Pb2MgWO6 in Fm-3m
functional: r²SCAN
magnetic moment: 0.0 μB/atom

Mg3ZnTe4 in P-43m, Bi on Te's site
functional: r2SCAN+rVV10, against HSE06's band edges
EC − ED: 2.22 eV
acceptor ionization energy ΔEA from the valence band edge: 1.25 eV
min(ET − EV, EC − ET) for the deepest defect level: 1.25 eV

SnCa2O4 in Pbca, orthorhombic
functional: HSE06
formation enthalpy: -2.5 eV/atom

Ta3GeN in Cmcm, orthorhombic, (130) slab
functional: r²SCAN
remark: on (130), next to Ta
Ea(NH3* dissociation, r2SCAN): 1.09 eV
r2SCAN dissociative adsorption energy of NH3 (adjacent fragments): -1.28 eV
ETS(NH3 dissociation, r²SCAN): -0.012 eV

InCr(BO3)2 in R-3, bands: r2scan, kelvin: 600
functional: r2SCAN+DMFT on the frontier bands at 600 K
instantaneous local magnetic moment along one axis from DMFT on the frontier bands: 3 Bohr magnetons

Heusler InCu2La, spin-restricted
functional: r²SCAN
V/N: 20 Å3/atom
expt.: InCu2La (Fm-3m): volume = 20.14 Å³/atom (diffraction)

CsBO2 in R-3c, rhombohedral
functional: HSE06
calculated lowest direct bandgap: 5.50 eV

CuPSe in Pnma, orthorhombic
functional: r²SCAN
bulk modulus K: 77 GPa